First-principles data

T-YTaO4 (space group I41/a) | GGA-PBEsol | CBM effective mass: 1.78 m_0
Fe<sub>2</sub>PtPdGe<sub>2</sub> (space group P4mm, no. 99) | WC | calculated energy band gap: 0.00 eV
ordered Hf<sub>0.5</sub>Zr<sub>0.5</sub>CuGa (space group P-3m1, no. 164), 1/1 SL | MACE-MPA-0 (machine-learned potential) | bulk modulus K: 115 GPa
Y3TiO (space group Pm-3m) | GGA-PBEsol | average volume per atom: 20.9 Å^3/atom
L21 Co<sub>2</sub>FeGa | GGA-PBEsol | average volume per atom: 11.2 Å^3/atom; vs measured: volume = 11.80 Å³/atom (diffraction)
ordered Mo<sub>0.5</sub>W<sub>0.5</sub>Fe<sub>3</sub> (space group Amm2, no. 38), 1/1 SL | PET-OMat-S (machine-learned potential) | bulk modulus K: 183 GPa
ordered GeSe<sub>0.5</sub>Te<sub>0.5</sub>, freestanding sheet, untwisted bilayer, Se over deeper-lying Ge | mTASK (remark: doubtful) | electron affinity (EA): 2.74 eV
BaSrNi2S6 (space group P-6m2), 1 + 1 superlattice | r2SCAN+rVV10 | E<sub>form</sub>: -1.16 eV per atom
BaLa2O2 (space group I4/mmm) | HSE | density of states within about 0.4 eV of the Fermi energy: 0.688 states/eV per atom
MnFe (space group Pm-3m, no. 221) | GGA-PBEsol | average volume per atom: 10.7 Å^3/atom
Hf<sub>4</sub>Ni (space group I4/mmm, no. 139) | r²SCAN | crystal density: 13.11 g/cm3 | avg. NN distance r<sub>NN</sub>: 2.887 Å | unit cell dimension a: 3.155 Å | unit-cell parameter c: 19.66 Å | mean Ni–neighbor distance (12 nearest neighbors): 2.885 Å
β-GaN | PET-MAD-S 1.6 (machine-learned potential) | bulk modulus K: 189 GPa; vs measured: GaN (4-coordinated): bulk modulus = 189 GPa